DFT results

Q: What does DFT (r2SCAN) give for InScGa2O6 (R3)?
A: The elastic tensor component C44 is 81.53 GPa, the max. Γ phonon freq. (computed cell) is 671.9 cm⁻¹, the energy of mixing ΔE_mix (reference states: InGa3O6 and InSc3O6, both in space group R3) is 9.076 meV atom⁻¹, the ν_VRH is 0.319, the isotropic aggregate VP is 7.271 km/s and the polycrystalline shear wave velocity is 3.752 km/s.

Q: What does DFT (r2SCAN) give for Fe on the Ni site in PdNiSi (P31m, #157) (1 out of 9)?
A: The mean density of states in a window of roughly ±0.4 eV centred on EF is 0.295 states/eV per atom, the spin polarization near the Fermi level is -16.57 %, the net magnetic moment of the simulation cell (spin only) is 2.11 μB and the maximum local spin moment is 1.960 μB.

Task: estimate the DFT (PBE) result for LiCd (P4/mmm, #123) (remark: doubtful: the cell and its end members may not have kept one structure).
Answer: enthalpy of mixing ΔH_mix with respect to pure Fm-3m lithium and Fm-3m cadmium -263.6 meV atom⁻¹

Q: What does DFT (PBEsol) give for the (110) facet of alpha-CuInSe2 (d_slab = 4.1 Å)?
A: The CBM depth below vacuum is 4.02 eV.
Measurements on CuInSe2 (chalcopyrite, I-42d) find an electron affinity of 4.6 eV (p-type).

Task: estimate the LDA (VWN) result for WS2 (P6_3/mmc, #194).
Answer: calculated VBM–CBM gap 0.80 eV
As measured, WS2 (P63/mmc) has a band gap of 1.35 eV (2H).

Q: What does PET-OMat-S (machine-learned potential) give for the (010) facet of In2GaN2As (Imm2, #44) (d_slab = 7.5 Å)?
A: The surface energy is 0.77 J m⁻².

Q: What does DFT-LDA give for a (11-20)-oriented film of CrB2 (t ≈ 7 Å, outermost Cr atoms replaced with W)?
A: The mean density of states in a window of roughly ±0.2 eV centred on EF is 0.683 states/eV per atom, the spin polarization near the Fermi level is 9.74 % and the maximum local spin moment is 0.235 μB.

Task: estimate the vdW-DF result for Cs3RbLi2In2Cl12 (R3m, #160).
Answer: mean atomic volume 30.3 Å^3/atom

Task: estimate the DFT (PBEsol) result for the (001) surface of Co2P (Pnma) (9.8 Å film).
Answer: mean density of states in a window of roughly ±0.2 eV centred on EF 1.242 states/eV per atom

Q: What does GFN1-xTB (tight binding) give for GaAl5As3P3 (Pmm2, #25)?
A: The mean atomic volume is 21.7 Å^3/atom.

Task: estimate the DFT (PBEsol) result for a two-dimensional crystal of CrCl3.
Answer: length of lattice vector a 5.925 angstrom, average nearest-neighbour interatomic distance 2.323 angstrom, out-of-plane distance between the outermost atoms 2.642 angstrom and average distance between Cr and its 6 nearest neighbours 2.323 angstrom

Task: estimate the WC result for a (100)-oriented film of W4Mo (film thickness ~13 Å, {211}-oriented with respect to the parent cubic axes).
Answer: mean density of states in a window of roughly ±0.2 eV centred on EF 0.726 states/eV per atom